Calculated properties

| compound | space group | case | measured | method | computed smallest direct gap [eV] |
|---|---|---|---|---|---|
| Ba2SnTiO6 | Amm2 | - | - | HSE06+D3(BJ)-ATM | 4.311 |
| GeSi2N4 | Cc | -0.5% biaxial strain in the (010) plane | - | GLLB-SC | 5.030 |
| Tl4Ga4S3Se5 | P3m1 | - | - | r²SCAN+D3(BJ) | 0.374 |
| B2 CsH | - | - | CsH (Fm-3m): band gap 4.4 eV (at zero pressure) | r²SCAN | 3.156 |
| anatase (TiO2) | - | - | smallest direct gap 3.98 eV (anatase, experiment quoted from earlier work) | PBE | 2.549 |
| CuNbO3 | R-3c | +2% biaxial strain in the (0001) plane, other dimensions held | unstrained CuNbO3 (C2/m): smallest direct gap 2.09 eV (powder, diffuse reflectance) | PBE | 0.338 |
| Ba2ZrTiO6 | P4/mmm | - | - | PBE | 2.412 |
| Y2PF3 | Cmmm | at 6 GPa | - | rVV10 | 0.736 |
| Cs3SbAsBr9 | P3m1 | - | - | PBE+D3(BJ) | 1.887 |
| PtZrTiS6 | - | sheet, +1.5% biaxial strain in its plane | - | PBE+SOC | 1.169 |
| Li7NbO6 | R3 | +1% biaxial strain in the (10-10) plane | - | HSE06@PBE | 6.076 |
| GaAl5PAs5 | Cm | on the lattice of InAl5PAs5 | - | r²SCAN | 1.934 |
| CuTaS3 | Pnma | -2.25% uniaxial strain along [001] | unstrained CuTaS3 (Pnma): band gap 1.24 eV (photoluminescence) | PBEsol | 0.349 |
| Ga3AlO6 | R3 | +1.5% uniaxial strain along [0001] | Al0.5Ga1.5O3 (alloy, monoclinic beta, C2/m): band gap 5.15 eV (film, XPS energy loss onset) | WC | 3.361 |
| TiGeO4 | Pmn21 | - | - | r²SCAN | 2.071 |
| ScGaAl2N4 | Pm | +1.6% biaxial strain in the (001) plane, other dimensions held | - | mBJ | 4.240 |
| scheelite-type LuVO4 | - | - | LuVO4 (I41/amd): band gap 3.8 eV (single crystal) | PBEsol | 2.502 |
| Na2Cd3Te4 | P-43m | - | - | AM05 | 1.037 |
| K4PtNiH4 | P4/mmm | -3% uniaxial strain along [110] | - | B3LYP | 1.468 |
| TaNbO5 | Pmn21 | +3% uniaxial strain along [001] | - | PBE0@PBE | 5.382 |
| GeSi2 | P-3m1 | -1.2% uniaxial strain along [1-100] | - | GFN1-xTB (tight binding) | 1.140 |
| pyrite-type MgTe2 | - | +0.75% biaxial strain in the (111) plane | - | PBEsol | 1.098 |
| Cs2LiVO4 | Cmc21 | - | - | PBE0 | 6.390 |
| Ga2AlSb3 | I-4m2 | - | - | GW (G0W0@PBE) | 1.054 |
| cubic NaTaO3 | - | +4.5% shear strain between [110] and [001] | unstrained NaTaO3 (orthorhombic, Pnma): band gap 4.1 eV (direct) | GW (G0W0@PBE) | 4.216 |
| SnS2 | - | 2D form | - | HSE06@PBE | 2.622 |
| ilmenite-type LiNbO3 | - | - | LiNbO3 (R3c): smallest direct gap 3.8 eV (single crystal, optical absorption) | AM05 | 3.790 |
| t-HfO2 | - | - | HfO2 (monoclinic, P21/c): smallest direct gap 5.61 eV (powder, 300 K, diffuse reflectance) | r²SCAN | 4.909 |
| Bi2Te3 | - | 2D form, +3% uniaxial strain along a shortest lattice vector | - | GLLB-SC | 1.813 |
| SnGe5S3Se3 | - | 2D form | - | HSEsol | 1.635 |
| LaP3O8 | Cm | - | - | TPSS | 4.530 |
| In2Al2S3Se | Pm | -1.5% biaxial strain in the (010) plane | - | HSE06@PBE | 2.401 |